DFT results

Q: What does derived from AFQMC on cohesion (with the RPA's size correction) give for Rb₂LiSb [Cmcm, no. 63]?
A: The correlation component E$_{coh}$^corr of the cohesive energy is 1.01 eV atom⁻¹.

Q: What does r²SCAN give for Hf$_2$BN [No. 63]?
A: The heat of formation is -1.37 eV atom⁻¹.

Task: estimate the r²SCAN result for YMoC2 [Pnma].
Answer: ρ 6.66 g/cm³, energy above the lowest-energy combination of other phases 30 meV/atom, cohesive energy E$_c$ 6.60 eV atom⁻¹ and N(E$_F$) 0.33 per eV per atom

Q: What does HSE06 give for MoLa$_2$O$_6$ [No. 19]?
A: The calculated lowest direct bandgap is 3.90 eV.
Experiment gives MoLa2O6 (I-42m) a band gap of 3.65 eV (powder, absorption edge from reflection spectrum).

Q: What does r²SCAN give for Pd$_3$Sr$_4$Ge [No. 25]?
A: The heat of formation is -0.62 eV atom⁻¹.

Task: estimate the PBEsol+DMFT at 600 K with a fixed double counting result for C14 Co$_3$Nb$_2$Si.
Answer: magnetic-ion contribution to the states at the poorer edge of the DMFT gap (0 if there is no gap or a wide band sets it) 0.00 %

Task: estimate the r²SCAN result for double perovskite MoMnBa$_2$O$_6$ [No. 225].
Answer: incompressibility 134 GPa

Task: estimate the diffusion Monte Carlo on cohesion (with LDA's fixed nodes) result for Ba$_4$N$_2$HBr [No. 166].
Answer: DMC atomization energy per atom 3.71 eV atom⁻¹

Q: What does r²SCAN give for Tc2Si [P21/m]?
A: The magnetization M is 0.00 μ_B/atom.

Task: estimate the HSE06 result for Y$_2$Ba$_3$O$_6$ [No. 139].
Answer: calculated lowest direct bandgap 3.99 eV

Q: What does r2SCAN+rVV10 give for the (210) surface of SiI2Br [Pnma]?
A: The ionization potential (IP) is 6.54 eV.

Task: estimate the HSE06 result for Ga$_2$MgSiN$_4$ [No. 121].
Answer: calculated bandgap 4.18 eV

Task: estimate the r²SCAN result for Fe$_4$MnTi [No. 156].
Answer: ρ 7.05 g/cm³, energy above the lowest-energy combination of other phases 101 meV/atom, cohesive energy E$_c$ 4.45 eV atom⁻¹ and N(E$_F$) 0.84 per eV per atom

Task: estimate the r²SCAN result for Co$_2$Mn$_5$ [No. 12].
Answer: volume per atom 12.7 Å3/atom

Task: estimate the r²SCAN result for Li2Cd3O4 [C2/m].
Answer: ρ 6.20 g/cm³, energy above the lowest-energy combination of other phases 36 meV/atom and cohesive energy E$_c$ 3.42 eV atom⁻¹

Q: What does r²SCAN give for a BeY$_2$CaO$_5$(001) slab [No. 33] (remark: may be polar)?
A: The surface energy per unit area is 1.64 J/m^2.

Q: What does r²SCAN give for ScZr2N3 [Immm]?
A: The magnetization M is 0.00 μ_B/atom.

Q: What does AMSET (on r2SCAN's bands) give for HgCs$_2$Se$_2$ [No. 55]?
A: The electron drift mobility in the PV cell is 12.4 cm²/(V s) and the hole mobility (μ$_h$) of the cell's absorber is 1.1 cm²/(V s).

Task: estimate the r²SCAN result for a Rh$_5$Sr$_2$B$_4$(133) slab [No. 69].
Answer: surface energy per unit area 1.65 J/m^2

Task: estimate the r²SCAN result for Ca2RuIrO6 [P21/c].
Answer: ρ 6.85 g/cm³, energy above the lowest-energy combination of other phases 13 meV/atom, cohesive energy E$_c$ 5.44 eV atom⁻¹ and N(E$_F$) 0.05 per eV per atom

Q: What does r²SCAN give for chalcopyrite ZnSiAs$_2$?
A: The incompressibility is 77 GPa.

Task: estimate the r2SCAN+rVV10 result for a MgNdAsO(101) slab [No. 129].
Answer: surface energy per unit area 1.11 J/m^2

Q: What does r²SCAN give for Ru$_2$BaO$_6$ [No. 162]?
A: The incompressibility is 100 GPa.

Q: What does r²SCAN give for GaNa$_2$H$_5$ [No. 141]?
A: The shear modulus μ is 11 GPa and the Young's modulus E is 27 GPa.